DFT results

According to PW91, FePtNi in P3m1 (+2% biaxial strain in the (0001) plane) has an average volume per atom of 13.5 Å³/atom.

According to SevenNet-l3i5 (machine-learned potential), tetragonal Ba₄KOSb₃ in I4/mcm ((010) biaxial strain, ε = -1.5%) has an average volume per atom of 36.8 Å³/atom.

According to r2SCAN, trigonal AlInN₂ in P3m1 has an average volume per atom of 12.9 Å³/atom.

At the PET-MAD-S 1.6 (machine-learned potential) level, tetragonal Ge₃Ta₅ in I4/mcm ((001) biaxial strain, ε = +3.6%) shows an average volume per atom of 17.3 Å³/atom.

According to PET-OMat-S (machine-learned potential), MgAl2 in I4/mmm (at 4 GPa) has an average volume per atom of 17.2 Å³/atom.

According to MACE-MPA-0 (machine-learned potential), Mn6RuPtN2 in P4/mmm (-0.75% biaxial strain in the (001) plane) has an average volume per atom of 11.1 Å³/atom.

At the rev-vdW-DF2 level, rosiaite-type lead metaantimonate ((10-10) biaxial strain, ε = +1.6%) shows an average volume per atom of 15.9 Å³/atom. Measurements on unstrained PbSb2O6 (P-31m) find a volume of 14.54 Å³/atom (diffraction).

At the LDA level, SnGeF8 in C2/m (+1% uniaxial strain along [010]) shows an average volume per atom of 11.6 Å³/atom.

According to MACE-MPA-0 (machine-learned potential), orthorhombic C₄GeSnV₄ in Imm2 has an average volume per atom of 14.0 Å³/atom.

At the r2SCAN level, monoclinic AlGaNP in Cm ((001) biaxial strain, ε = +0.8%) shows an average volume per atom of 15.2 Å³/atom.

At the rigid-ion Morse (force field) level, orthorhombic O₈Si₂SnTi in Pmmm shows an average volume per atom of 9.8 Å³/atom.

At the r2SCAN level, tetragonal cupric sulfide (CuS) in P4₂/mmc shows an average volume per atom of 17.8 Å³/atom. Experiment gives CuS (P63/mmc) a volume of 17.04 Å³/atom (diffraction).

At the PET-OMAD-S+D3(BJ) (machine-learned potential) level, BiNbC2 in P63mc (at 1 GPa) shows an average volume per atom of 17.2 Å³/atom.

At the GFN1-xTB (tight binding) level, monoclinic Al₂AsGaP₂ in Cm ((001) biaxial strain, ε = +1%) shows an average volume per atom of 22.2 Å³/atom.

According to PBEsol, rhombohedral SZr₃ in R-3c has an average volume per atom of 21.1 Å³/atom.

At the revTPSS level, cubic FeMn in Pm-3m shows an average volume per atom of 10.7 Å³/atom.

At the MACE-MPA-0 (machine-learned potential) level, monoclinic BaS₄Sc₂Zr in C2/m ((001) biaxial strain, ε = -0.75%) shows an average volume per atom of 22.1 Å³/atom.

At the PBE level, 2H-silver gallate in P6₃/mmc shows an average volume per atom of 12.5 Å³/atom. In the lab, AgGaO2 (Pna21) shows a volume of 13.59 Å³/atom (293 K, diffraction).

According to PET-OMat-S (machine-learned potential), Al5P3As2 in R3m has an average volume per atom of 21.9 Å³/atom.

According to PBEsol, tetragonal MnNi₂Si in P4₂/mmc (remark: not the ground state) has an average volume per atom of 11.2 Å³/atom.

According to MACE-MPA-0 (machine-learned potential), HfNbP2 in P-6m2 (-0.75% uniaxial strain along [1-100]) has an average volume per atom of 16.7 Å³/atom.

According to r2SCAN, Y3Al2 in P42/mnm (+2.4% uniaxial strain along [001]) has an average volume per atom of 26.3 Å³/atom.

According to LDA, tetragonal Cd₄PbS₅ in I4/mmm has an average volume per atom of 20.5 Å³/atom.

According to PBE, orthorhombic Ge₂MoSi₂W in Amm2 has an average volume per atom of 14.5 Å³/atom.

At the PBE+U level, monoclinic Cr₂FeLi₃O₆ in C2/m shows an average volume per atom of 9.2 Å³/atom.

At the PET-OMAD-S (machine-learned potential) level, orthorhombic As₂Cd₂ScTa in F222 shows an average volume per atom of 18.4 Å³/atom.

According to PET-OMAD-S (machine-learned potential), Al2NAs in P-4m2 has an average volume per atom of 15.7 Å³/atom.

According to PBE, PtNi3Ga4 in R3 (+1% biaxial strain in the (0001) plane) has an average volume per atom of 13.6 Å³/atom.

At the LDA level, hexagonal CHfNNb in P-6m2 shows an average volume per atom of 13.1 Å³/atom.

At the LDA level, cubic GeSn in F-43m (at 4 GPa) shows an average volume per atom of 25.6 Å³/atom.

According to PET-OMAD-S+D3(BJ) (machine-learned potential), Sn3GeSi2N8 in Pm (-0.75% biaxial strain in the (100) plane) has an average volume per atom of 13.0 Å³/atom.

According to PET-OMat-S (machine-learned potential), cubic potassium metal (K) in Im-3m has an average volume per atom of 72.9 Å³/atom. In the lab, K (Im-3m) shows a volume of 72.23 Å³/atom (78 K, diffraction).